Calculated properties

chromium silicon telluride (CrSiTe3) in R-3, No. 148 was studied in r²SCAN+D3(BJ), where its lattice constant a equals 6.795 Å, its lattice constant c equals 20.78 Å, its density equals 5.551 g/cm³, its mean distance to the nearest neighbour equals 2.520 Å and its mean spacing of the layers equals 6.926 Å. When it is measured, a = 6.747 Å (hexagonal) and the density is 5.621 g/cm³ (hexagonal, calculated from X-ray cell).
The In_Mg defect (site 2 of 4) in ZnMg7O8 in R-3m, No. 166 (14.3% In) was studied in r2SCAN, where its lattice constant a equals 3.012 Å, its lattice constant c equals 60.52 Å, its mean distance from the doped site to its 6 nearest neighbours equals 2.412 Å and its change in volume per atom equals 6.503 %.
The Pd_Mg defect in wolframite-type magnesium molybdate in P2/c, No. 13 (1 in 4) was studied in HSE06, where its lattice constant a equals 4.720 Å, its lattice constant b equals 5.753 Å, its lattice constant c equals 4.898 Å, its mean distance from the doped site to its 6 nearest neighbours equals 2.175 Å and its change in volume per atom equals 2.120 %.
Bi substituting for S (site 1 of 2) in SnHgS2 in P3m1 (1 in 18) was studied in r2SCAN, where its lattice constant a equals 3.682 Å, its lattice constant c equals 9.610 Å, its mean distance from the doped site to its 3 nearest neighbours equals 2.944 Å and its change in volume per atom equals 0.435 %.
Cu2Si in P-62m, No. 189 was studied in r2SCAN, where its lattice constant a equals 6.901 Å and its lattice constant c equals 2.625 Å.
Sn substituting for Sb (site 1 of 3) in In2Al2PSb3 in Pm (1 in 12) was studied in r2SCAN, where its lattice constant a equals 7.519 Å, its lattice constant b equals 4.340 Å, its lattice constant c equals 7.669 Å, its mean distance from the doped site to its 4 nearest neighbours equals 2.706 Å and its change in volume per atom equals -0.309 %.
Within r2SCAN, Ag2In2SeTe3 in C2 is found to have a lattice constant a of 14.06 Å, a lattice constant b of 6.451 Å and a lattice constant c of 6.410 Å.
AlCu4Sr2Ge3 in C222, No. 21 was studied in r2SCAN, where its lattice constant a equals 5.942 Å, its lattice constant b equals 5.945 Å and its lattice constant c equals 10.39 Å.
Al2AgBa in C2/m, No. 12 was studied in r2SCAN, where its lattice constant a equals 7.758 Å, its lattice constant b equals 4.480 Å, its lattice constant c equals 6.747 Å, its density equals 4.588 g/cm³, its mean distance to the nearest neighbour equals 2.892 Å and its mean distance from Ag to its 6 nearest neighbours equals 2.653 Å.
Within r²SCAN+D3(BJ), VW3S6Se2 in Imm2, No. 44 is found to have a lattice constant a of 3.202 Å, a lattice constant b of 24.81 Å and a lattice constant c of 5.545 Å.
ZnCdSeTe in Pm, No. 6 was studied in r2SCAN, where its lattice constant a equals 7.054 Å, its lattice constant b equals 4.306 Å and its lattice constant c equals 7.533 Å.
Within HSE06, AgLaBaS3 in P2_1/m, No. 11 is found to have a lattice constant a of 7.375 Å, a lattice constant b of 4.301 Å, a lattice constant c of 9.676 Å, a density of 5.232 g/cm³, a mean distance to the nearest neighbour of 2.773 Å and a β of the conventional cell of 96.65 °.
Pb2SSe in P4/nmm, No. 129 was studied in r2SCAN, where its lattice constant a equals 4.297 Å and its lattice constant c equals 12.17 Å.
The Sn_Ga defect in GaCa5Ge2 in I4/mcm, No. 140 (1 in 4) was studied in r2SCAN, where its lattice constant a equals 7.771 Å, its lattice constant c equals 14.98 Å, its mean distance from the doped site to its 8 nearest neighbours equals 3.351 Å and its change in volume per atom equals 0.578 %.
The P_Te defect (10-fold site) in Tl5Te3 in I4/mcm, No. 140 (1 in 12) was studied in r2SCAN, where its lattice constant a equals 9.092 Å, its lattice constant c equals 12.74 Å, its mean distance from the doped site to its 10 nearest neighbours equals 3.439 Å and its change in volume per atom equals -0.148 %.
Ti4N in Pm-3m, No. 221 was studied in r2SCAN, where its lattice constant a equals 4.158 Å.
Mg3ScZn8 in P3m1 was studied in r2SCAN, where its lattice constant a equals 5.151 Å and its lattice constant c equals 8.426 Å.
sulphotsumoite (Bi3Te2S) was studied in r²SCAN+rVV10, where its lattice constant a equals 4.324 Å and its lattice constant c equals 23.85 Å. Experimentally, Bi3Te2S (P-3m1) has a = 4.316, c = 23.43 Å (X-ray diffraction).
Al2Ga5P4As3 in R3m, No. 160 was studied in r2SCAN, where its lattice constant a equals 3.923 Å and its lattice constant c equals 67.29 Å.
Within r2SCAN, the Ca_K defect in Bi2Mg2KRb in P4mm, No. 99 (1 in 4) is found to have a lattice constant a of 4.915 Å, a lattice constant c of 8.732 Å, a mean distance from the doped site to its 9 nearest neighbours of 3.512 Å and a change in volume per atom of 0.634 %.
Within r2SCAN, Ga substituting for B (6-fold site) in Ta7Ru6B8 in P6/m (1 in 16) is found to have a lattice constant a of 9.476 Å, a lattice constant c of 3.204 Å, a mean distance from the doped site to its 6 nearest neighbours of 2.421 Å and a change in volume per atom of 2.170 %.
Within r2SCAN, the Mg_Be defect in CuBeCsS2 in Cmme, No. 67 (1 in 8) is found to have a lattice constant a of 5.652 Å, a lattice constant b of 13.56 Å, a lattice constant c of 5.984 Å, a mean distance from the doped site to its 4 nearest neighbours of 2.415 Å and a change in volume per atom of 2.014 %.
Cu3Co in P-6m2, No. 187 was studied in PBEsol, where its lattice constant a equals 2.484 Å, its lattice constant c equals 8.304 Å, its density equals 9.343 g/cm³, its mean distance to the nearest neighbour equals 2.484 Å and its shortest distance between two atoms equals 2.484 Å.
The Cd_Ag defect (site 2 of 2) in Ag3Au12Cr in P4/mmm, No. 123 (1 in 6) was studied in PBEsol, where its lattice constant a equals 4.102 Å, its lattice constant c equals 16.02 Å, its mean distance from the doped site to its 12 nearest neighbours equals 2.898 Å and its change in volume per atom equals 0.421 %.
Within PBEsol, MnCr5 in C2/m, No. 12 is found to have a lattice constant a of 8.859 Å, a lattice constant b of 2.804 Å, a lattice constant c of 5.609 Å, a density of 7.913 g/cm³, a mean distance to the nearest neighbour of 2.419 Å and a β of the conventional cell of 108.5 °.
Within HSE06, Li3ClI2 in Imm2, No. 44 is found to have a lattice constant a of 4.328 Å, a lattice constant b of 13.05 Å and a lattice constant c of 6.014 Å.
Within r2SCAN, the Ta_Hf defect in a sheet of HfSHBr (1 in 9) is found to have a lattice constant a of 3.509 Å, a height between the outermost atoms of 3.549 Å, a mean distance from the doped site to its 3 nearest neighbours of 1.987 Å and a change in area per atom of -0.748 %.
Mo substituting for Fe in Zr5Fe2Pd in I4/mcm (1 in 8) was studied in r2SCAN, where its lattice constant a equals 7.304 Å, its lattice constant c equals 11.26 Å, its mean distance from the doped site to its 9 nearest neighbours equals 2.808 Å and its change in volume per atom equals 1.120 %.
K substituting for Sc (site 1 of 2) in Y3ScO6 in R-3 (1 in 4) was studied in r2SCAN, where its lattice constant a equals 9.478 Å, its lattice constant c equals 11.21 Å, its mean distance from the doped site to its 6 nearest neighbours equals 2.422 Å and its change in volume per atom equals 3.120 %.
The Fe_Ni defect in Al10NiMo in R-3, No. 148 (1 in 4) was studied in r2SCAN, where its lattice constant a equals 4.879 Å, its lattice constant c equals 25.97 Å, its mean distance from the doped site to its 12 nearest neighbours equals 2.717 Å and its change in volume per atom equals -0.532 %.
The Al_Pt defect (4-fold site) in Ga4AuPt3Ba2 in P-4m2, No. 115 (1 in 12) was studied in r2SCAN, where its lattice constant a equals 4.530 Å, its lattice constant c equals 10.51 Å, its mean distance from the doped site to its 4 nearest neighbours equals 2.721 Å and its change in volume per atom equals 0.538 %.
FeMnSi2 in P2_1, No. 4 was studied in r2SCAN, where its lattice constant a equals 4.485 Å, its lattice constant b equals 4.500 Å and its lattice constant c equals 4.499 Å.